[M06-SX] Cs₈AsPI₂ (space group No. 12) (remark: doubtful: the gap is so narrow that the bands may be crossed or inverted): calculated band gap = 0.11 eV
[AK13] MgZn₂In₂Se₆ (space group No. 1), ε_biax = +2% in the (100) plane: calculated band gap = 2.13 eV
[HSE06 hybrid DFT] white tin (tin), ε_biax = +0.8% in the (100) plane: calculated band gap = 0.00 eV [experiment: unstrained Sn (I41/amd): band gap 0 eV (a metal, no gap)]
[HSE06 hybrid DFT] NbVF₆ (space group No. 139), (001)-plane biaxial strain: +4.5%, cell clamped out of plane (remark: doubtful): calculated band gap = 2.28 eV
[HSE12] In₃Al₄P₄As₃ (space group No. 160), keeping the In₃Al₄P₄Sb₃ lattice: calculated band gap = 1.17 eV
[GAM] Y₃Zn₂Si (space group No. 123), keeping the Y₃Zn₂Ga lattice: calculated band gap = 0.00 eV
[RS-DDH] Zn₂SbBr (space group No. 122): calculated band gap = 1.83 eV
[DD-PBE0] CdHg₂S₂Se (space group No. 5): calculated band gap = 1.82 eV
[HSE06+D3(BJ)] MgV₂Br₆ (space group No. 12) (remark: not the ground state): calculated band gap = 3.93 eV
[HSE06 hybrid DFT] tantalum digermanide (TaGe₂) (space group No. 180), under +1.5% shear between [0001] and [11̄00]: calculated band gap = 0.00 eV [experiment: unstrained TaGe2 (C40, P6222): band gap 0 eV (a metal, no gap)]
[HSE12s] Pt₃Pd₆Tl₂Cd (space group No. 12): calculated band gap = 0.00 eV
[r2SCAN meta-GGA] BaCu₂O₂ (space group No. 141): calculated band gap = 1.58 eV
[HISS] NbMo₃Ru₄ (space group No. 187): calculated band gap = 0.00 eV
[r2SCAN meta-GGA] Hf₂TaC₂ (space group No. 166): calculated band gap = 0.00 eV
[optB88-vdW] La₆As₂SbBi₃ (space group No. 12), P = 1.5 GPa: calculated band gap = 0.00 eV
[DFT (PBEsol)] BeCd₃S₄ (space group No. 215), ε_biax = -0.5% in the (001) plane: calculated band gap = 1.67 eV
[HSE06 hybrid DFT] PtTe2 (space group P-3m1), +1% uniaxial strain along [11-20]: calculated band gap = 0.00 eV [experiment: PtTe2 (1T monolayer, P-3m1): band gap 0.51 eV (monolayer, film, scanning tunneling spectroscopy)]
[HSE06 hybrid DFT] TiIrRhAl (space group I-4m2): calculated band gap = 0.00 eV
[HSE06 hybrid DFT] Cs₂Na₂SIBr (space group No. 107): calculated band gap = 3.22 eV
[HISS] Al₆AsSb₅ (space group No. 156): calculated band gap = 1.40 eV
[AM05] ScNbSn (space group P4/nmm): calculated band gap = 0.00 eV
[DFT (PBEsol)] Ru₂CuAl (space group No. 123), keeping the Pt₂CuAl lattice: calculated band gap = 0.00 eV
[DFT (PBEsol)] Ta₂MoLi (space group No. 123): calculated band gap = 0.00 eV
[WC] Pt₂IrAg (space group No. 47): calculated band gap = 0.00 eV
[PBE0] In₃GaP₃Sb (space group No. 160), -3% strain applied along the [11̄00] axis: calculated band gap = 1.22 eV
[r2SCAN meta-GGA] MgY₂SiO₆ (space group No. 148): calculated band gap = 5.81 eV
[HSE06 hybrid DFT] Cd₄SSe₂Te (space group No. 10): calculated band gap = 0.00 eV
[SG4] Sc₂GeTe (space group No. 160): calculated band gap = 0.00 eV
[HSE06 hybrid DFT] La₃CuGa₂ (space group No. 123): calculated band gap = 0.00 eV
[r2SCAN meta-GGA] SiC (space group Imm2), -1.5% biaxial strain in the (001) plane: calculated band gap = 0.57 eV [experiment: unstrained SiC (4H, P63mc): band gap 3.27 eV]
[HSE06 hybrid DFT] AgCuIn₂Te₄ (space group No. 121), ε_biax = -2% in the (001) plane: calculated band gap = 0.77 eV
[DFT-LDA] ScPdCdZn (space group No. 216): calculated band gap = 0.00 eV